When Mg₂ZnAs₂ (P3m1) is calculated with HSE06, the calculated band gap is 1.14 eV.

We ran HSE06 on Li2BaSrH6 (Fm-3m) and found that its calculated band gap is 3.07 eV.

When Tl3BSe3 (P21/m) is calculated with r²SCANh, the calculated band gap is 1.74 eV.

When Mg₁₆Zn₁₆SeS₃₁ (Imm2) is calculated with r²SCANh, the calculated band gap is 3.82 eV.

When Lu2CCl2 (R-3m) is calculated with HSE06+D3, the calculated band gap is 1.69 eV.

When InTa₇O₁₉ (P-6c2) (start: r²SCAN) is calculated with GW (G0W0 from r²SCAN), the calculated band gap is 3.94 eV.

We ran HSEsol on Mg8GaSn7As16 (I-4) and found that its calculated band gap is 0.00 eV.

We ran HSE06 on YInTe3 (Ama2) and found that its calculated band gap is 1.43 eV.

When La3BiS6 (P21/m) is calculated with HSE06 with spin-orbit coupling, the calculated band gap is 1.75 eV.

When NiV2O6 (P-1) is calculated with HSE06, the calculated band gap is 3.57 eV.

We ran r2SCAN on Sc₂MgN (P6₃/mmc) (no spin) and found that its calculated band gap is 0.00 eV.

When pyrite-type CdS₂ (Pa-3) is calculated with HSE06, the calculated band gap is 2.19 eV.

We ran HSE06 on Li₄FeNbW₂O₁₂ (P1) and found that its calculated band gap is 3.70 eV.

When Sb₄Te₃Se₃ (Cm) (start: HSE06) is calculated with GW (G0W0 from HSE06), the calculated band gap is 0.37 eV. In experiments on Sb2Se1.5Te1.5 (alloy), the optical gap is 0.09 eV (optical properties).

We ran HSE06 on thoreaulite (SnTa₂O₆) and found that its calculated band gap is 3.06 eV.

When cubic perovskite AgZnF₃ is calculated with r²SCAN+rVV10, the calculated band gap is 1.94 eV.

When LiCuIn2Se4 (I-4) is calculated with an optimally tuned hybrid with spin-orbit coupling, the calculated band gap is 2.07 eV. Measurements on LiCuIn2Se4 (alloy, I-42d) find a band gap of 1.5 eV.

We ran HSE06 on spinel Na₂WO₄ and found that its calculated band gap is 6.76 eV.

When PbFeO(BO3) (Pnma) is calculated with HSE06, the calculated band gap is 3.52 eV.

When MgHgSe₂ (Pmn2₁) is calculated with r2SCAN, the calculated band gap is 0.87 eV.

We ran r2SCAN on OsBe₄Cd₃Sn₈P₁₆ (I-4) and found that its calculated band gap is 0.00 eV.

When cubic GaSb is calculated with G0W0 with spin-orbit coupling, the calculated band gap is 0.70 eV. Experimentally, it has a band gap of 0.72 eV (cubic, 300 K).

We ran HSE06 on RuPS (P2₁/c) and found that its calculated band gap is 1.25 eV.

We ran HSE06 on GaCrO₃ (R32) and found that its calculated band gap is 4.79 eV.

We ran r2SCAN on RhPt2 (I4/mmm) and found that its calculated band gap is 0.00 eV.

When Cr3Pt12Al (P4/mmm) is calculated with r2SCAN, the calculated band gap is 0.00 eV.

We ran r2SCAN on Ac3Mg2Au3In (Amm2) and found that its calculated band gap is 0.00 eV.

When TbTaO₄ (P2/c) is calculated with r2SCAN (remark: 4f levels left out), the calculated band gap is 4.56 eV. Measurements on TbTaO4 (C2/c) find a band gap of 4.0 eV (optical transmittance).

We ran HSE06 on monoclinic Gd₂WO₆ and found that its calculated band gap is 4.11 eV.

We ran r²SCANh on Sc₁₆W₁₅N₄₈S (R3) and found that its calculated band gap is 2.49 eV.

We ran HSE06 on Li₂TeO₄ (P4₁22) and found that its calculated band gap is 4.58 eV.

We ran an optimally tuned hybrid with spin-orbit coupling on BaSn₃S₄ (Cm) and found that its calculated band gap is 1.74 eV.